- CaFe2Si2 (space group I4/mmm), +2% uniaxial strain along [100]: SCAN+rVV10 magnetic moment 0.78 μB/atom
- CaMnF6 (space group R-3), +0.5% biaxial strain in the (0001) plane: r²SCAN+rVV10 (remark: doubtful: it relaxed to a cell whose proportions differ from the given one's by over 8%) magnetic moment 0.38 μB/atom
- TiCo2Al2 (space group I4/mmm): DFT-PBEsol magnetic moment 0.51 μB/atom
- hexagonal titanium arsenide (TiAs) (space group P-6m2), -1% biaxial strain in the (0001) plane: AM05 magnetic moment 0.34 μB/atom
- FeNbO4 (space group Pnc2): Hartree-Fock (remark: not the ground state) magnetic moment 0.83 μB/atom
- orthorhombic CaMn2NAs (space group Cmcm): SOGGA magnetic moment 0.00 μB/atom
- rhombohedral V3Co4Zn (space group R-3m), on the lattice of Ti3Co4Zn: DFT-r2SCAN magnetic moment 0.62 μB/atom
- monoclinic V2Se2BrCl (space group Pm): r²SCAN+D3(BJ) magnetic moment 0.67 μB/atom
- CeSeH (space group P63/mmc): MGGAC magnetic moment 0.33 μB/atom
- tetragonal Ba2RuSnO6 (space group P4/mmm): DFT-HSE06 (remark: doubtful) magnetic moment 0.20 μB/atom
- tetragonal Zr2FeRh (space group P4/mmm): GAM magnetic moment 0.33 μB/atom
- tetragonal Co2FeAl (space group P4/mmm): r²SCAN+rVV10 magnetic moment 1.25 μB/atom [experiment: Co2FeAl (Fm-3m): saturation moment per atom 1.175 μB (polycrystal, 10 K, M-H loop)]